First-principles data

With LDA, we obtain for Al3GaP3As [R3m, No. 160] a unit-cell parameter a of 3.876 Å, a lattice constant c of 37.99 Å, a volumetric mass density of 3.210 g/cc, a mean distance to the closest neighbouring atom of 2.360 Å, a shortest Al nearest-neighbour distance of 2.352 Å and a first-shell Al bond distance (max.) of 2.438 Å.
Calculations on ordered W0.5Mo0.5Co3 [P-6m2, No. 187] (pressurized to 20 GPa) with PBE yield a unit-cell parameter a of 4.993 Å, a lattice constant c of 4.003 Å, a volumetric mass density of 12.17 g/cc and a mean distance to the closest neighbouring atom of 2.440 Å.
With AM05+U, we obtain for FeZnC2O6 [R-3, No. 148] a theoretical energy band gap of 0.0 eV.
With r²SCAN, we obtain for Cs3Cl2Br [Immm] (remark: doubtful) a hole eff. mass (directional harmonic avg.) of 1.644 m_0.
With PBE, we obtain for TaHfSiGe [Pmmm, No. 47] a volumetric mass density of 11.03 g/cc, a mean distance to the closest neighbouring atom of 2.666 Å, a unit-cell parameter a of 3.755 Å, a b lattice parameter of 4.845 Å, a lattice constant c of 7.618 Å and a ⟨dNN⟩ (Hf site, 4-fold coordination) of 2.691 Å.
With PET-OMat-S (machine-learned potential), we obtain for delta′-dititanium nitride (biaxially strained by -1% in the (100) plane) an energy relative to the unstrained structure of 2.813 meV/atom and a mean in-plane normal stress in the tension-positive convention of -3.642 GPa.
With SCAN, we obtain for AgS3 [Im-3m] (remark: doubtful: it includes the strain energy of another functional's geometry) a formation energy from the elements of 0.3 eV/atom.
Calculations on palladium monosilicide [P213, No. 198] with PET-OMAD-S (machine-learned potential) yield a mean atomic volume of 14 Å3/atom. In the lab, PdSi (Pnma) shows a volume of 14.51 Å³/atom (diffraction).
With WC, we obtain for HfZr2C3 [I4/mmm, No. 139] an electronic DOS in a window of about ±0.2 eV centered on the Fermi energy of 0.144 states/eV per atom.
Calculations on GeSi3C3Sn [C2] (+4.5% biaxial strain in the (001) plane, other dimensions held) with PBEsol0 (remark: doubtful: the step to a band edge, which was taken from another method's bands, may not hold here) yield a theoretical min. direct gap of 1.696 eV.
With optB88-vdW, we obtain for MoTaS4 [P-6m2, No. 187] (under biaxial strain of +2% in the (0001) plane, other dimensions fixed) an electronic DOS in a window of about ±0.2 eV centered on the Fermi energy of 0.410 states/eV per atom.
Calculations on PtReS2Te2 [Imm2, No. 44] (biaxially strained by -1% in the (100) plane) with PBEsol yield an electronic DOS in a window of about ±0.4 eV centered on the Fermi energy of 0.474 states/eV per atom, an energy relative to the unstrained structure of 1.184 meV/atom and a mean in-plane normal stress in the tension-positive convention of -0.796 GPa.
With PBE, we obtain for SnCo4P [P-6m2, No. 187] (pressurized to 8 GPa) (remark: doubtful) a net magnetization of 0.1 μB per atom.
Calculations on NiCo3GeSi3 [R3, No. 146] with GFN1-xTB (tight binding) yield a C44 of 64.99 GPa, a νH of 0.337, a polycrystalline longitudinal elastic wave velocity vl of 5.941 km/s, a polycrystalline shear wave velocity of 2.945 km/s and a θD^el of 433.1 K.
Calculations on InZr2C MAX phase (biaxially strained by +1% in the (0001) plane) with LDA (remark: doubtful: the average over energy may be far from the value at the Fermi level itself, and can even change the other way) yield an electronic DOS in a window of about ±0.2 eV centered on the Fermi energy of 0.291 states/eV per atom.
Calculations on rhombohedral cesium germanium triiodide (biaxially strained by +1% in the (11-20) plane) with PBEsol yield a hole eff. mass (directional harmonic avg.) of 0.159 m_0, an energy relative to the unstrained structure of 0.652 meV/atom and a mean in-plane normal stress in the tension-positive convention of 0.244 GPa.
With PBEsol, we obtain for Zr4C3N [R-3m] a formation energy from the elements of -1.2 eV/atom.
With r2SCAN+D3(BJ), we obtain for BiSbSeTe2 [Cm, No. 8] (under uniaxial strain of -2.4% in the [100] direction, other dimensions fixed) a theoretical energy band gap of 0.3 eV.
Calculations on TiZrBa2O6 [Fm-3m, No. 225] with GW (G₀W₀@PBE) yield a theoretical min. direct gap of 3.720 eV.
Calculations on Cd3BeS2Se2 [P3m1, No. 156] with PBEsol (remark: doubtful) yield a static dielectric constant of 10.
With PBEsol, we obtain for SnZrHfGeO8 [Pm, No. 6] (under uniaxial strain of -1.5% in the [001] direction, other dimensions fixed) a conduction-band effective mass of 0.39 m_0.
Calculations on Ti2ZrVSi8 [Amm2, No. 38] with PBEsol yield a mean atomic volume of 14 Å3/atom.
Calculations on BiSb3Se2Te4 [R3m, No. 160] (biaxially strained by -1.5% in the (0001) plane) with LDA yield an energy relative to the unstrained structure of 3.558 meV/atom and a mean in-plane normal stress in the tension-positive convention of -1.291 GPa.
With LAK, we obtain for ordered W0.8Mo0.2N [P-6m2, No. 187] (biaxially strained by -1% in the (0001) plane) (remark: doubtful) an energy relative to the unstrained structure of 4.852 meV/atom.
Calculations on ZrSi2O6 [C222] with PW91 yield a theoretical min. direct gap of 5.508 eV.
Calculations on CrFeNi2 [Pmmm] (+0.8% biaxial strain in the (001) plane) with MEAM (force field) yield an energy relative to the unstrained structure of 1.333 meV/atom and a mean in-plane normal stress in the tension-positive convention of 2.306 GPa.
With PET-OMat-S (machine-learned potential), we obtain for a sheet of Ni2FeCl6 a formation energy from the elements of -0.8 eV/atom.
Calculations on B2 RuAl [Pm-3m] with MACE-MPA-0 (machine-learned potential) yield a mean atomic volume of 14 Å3/atom. Experiment gives it a volume of 13.39 Å³/atom (diffraction).
With MACE-MPA-0 (machine-learned potential), we obtain for Y2LuN3 [Immm, No. 71] a mean atomic volume of 14 Å3/atom.
With PBEsol, we obtain for O3-sodium chromite a theoretical energy band gap of 1.4 eV.
With PBEsol, we obtain for YScO3 [R-3c, No. 167] (lattice fixed to that of ScLuO3) a mean distance to the closest neighbouring atom of 1.986 Å and a ⟨dNN⟩ (Y site, 6-fold coordination) of 2.184 Å.
With rSCAN, we obtain for a sheet of C (-3% biaxial strain in its plane) an energy relative to the unstrained structure of 69.30 meV/atom and an avg. in-plane σ2D (tension > 0) of -15.13 N/m.